| crystal | symmetry | system | functional | remark | result | experiment |
|---|---|---|---|---|---|---|
| β-FeB | - | - | GGA-PBE | - | cell parameter a 5.443 Å; unit-cell parameter b 2.948 Å; lattice parameter c 4.005 Å; ρ_calc 6.891 g/cm³; average nearest-neighbor distance ⟨dNN⟩ 1.968 Å; minimum first-shell distance around Fe 2.144 Å | a = 5.501, b = 2.948, c = 4.06 Å (powder X-ray diffraction, on the paper's own axes), density = 6.73 g/cm³ (orthorhombic, theoretical density) |
| AlP | P63mc | on the lattice of AlAs | LDA | - | ε(0) 11.4 | unstrained AlP (F-43m): static permittivity = 9.8 (compilation) |
| Al3AsP2 | P3m1, trigonal | - | r²SCAN | - | ρ_calc 2.837 g/cm³; average nearest-neighbor distance ⟨dNN⟩ 2.382 Å; cell parameter a 3.917 Å; lattice parameter c 9.595 Å; mean distance d_avg of the 4 nearest atoms from the P site 2.384 Å | - |
| GeSiO4 | Imm2 | at 7.5 GPa | r²SCAN | - | average volume per atom 15.6 Å³ per atom | - |
| Al4PAs2Sb | I-42m | - | GGA-PBEsol | - | ΔEf -0.37 eV atom⁻¹ | - |
| γ-Ca2SiO4 | Pnma, orthorhombic | - | GGA-PBEsol | - | ΔEf -3.17 eV atom⁻¹ | formation enthalpy = -2328.4 kJ/mol (olivine, 298 K) |
| AlGa3PSb3 | P3m1, trigonal | - | GGA-PBE | - | ΔEf -0.16 eV atom⁻¹ | - |
| NiCoSi2 | Pmn21, orthorhombic | ε_biax = +3% in the (100) plane | GFN1-xTB (tight binding) | - | energy relative to the unstrained structure 11.88 meV per atom; average in-plane normal stress (+ tensile, − compressive) 4.774 GPa | - |
| InSc2N3 | I4/mmm, tetragonal | -2.25% uniaxial strain parallel to [001] | GW (G₀W₀@PBE) | - | calculated energy band gap 1.46 eV | - |
| wurtzite ZnS | P63mc, hexagonal | - | GGA-PBEsol | - | B0 79 GPa | bulk modulus = 80 GPa (energy-dispersive x-ray diffraction in a diamond anvil cell) |
| Ga4P2AsSb | Amm2, orthorhombic | +1.5% uniaxial strain parallel to [100] | r²SCAN | - | longest center-to-vertex distance in the Sb coordination polyhedron 2.575 Å; ⟨ε⊥⟩ -0.319 % | - |
| InGaPSb | R3m, rhombohedral | - | GGA-PBE | - | average volume per atom 28.5 Å³ per atom | - |
| Cu2Pt | P-3m1, trigonal | - | GGA-PBEsol | - | DOS near EF (about ±0.2 eV) 0.360 states/eV per atom; average Fermi velocity 8.114 10⁵ m/s | - |
| SnTiGe2O8 | Cmmm, orthorhombic | - | SevenNet-0 (machine-learned potential) | without LO-TO splitting | top zone-centre optical mode 767 cm⁻¹ | - |
| LuN | Fm-3m, cubic | - | WC | - | DOS near EF (about ±0.2 eV) 0.043 states/eV per atom | - |
| AlGa2InO6 | R3, rhombohedral | - | revPBE | - | average volume per atom 10.7 Å³ per atom | - |
| WZrK2O6 | P4/mmm, tetragonal | at a pressure of 9 GPa | r²SCAN | - | volume strain εV -4.688 % | - |
| cubic antiperovskite Ca3NP | - | - | GLLB-SC | - | effective mass of electrons 0.36 m_e | - |
| rock salt PbTe | Fm-3m, cubic | +0.75% uniaxial strain parallel to [111] | GFN1-xTB (tight binding) | - | energy relative to the unstrained structure 0.236 meV per atom; stress along the uniaxial loading direction (positive for tension) 0.311 GPa | - |
| Cd2CaSb2 | P-3m1, trigonal | fixed CaMn2Sb2 cell | r²SCAN | without LO-TO splitting | top zone-centre optical mode 191 cm⁻¹ | - |
| GaB2N2As | P3m1 | - | LAK | - | DOS near EF (about ±0.2 eV) 0.020 states/eV per atom | - |
| In3AgAs2Se2 | P-4m2, tetragonal | - | PET-OMAD-S (machine-learned potential) | - | average volume per atom 27.8 Å³ per atom | - |
| HfZrCN | P3m1 | -2.4% uniaxial strain along [1-100] | r²SCAN | - | ⟨ε⊥⟩ 0.543 % | - |
| SnCuCeH | P-3m1, trigonal | - | r2SCANh | - | calculated minimum direct band gap 0.612 eV | - |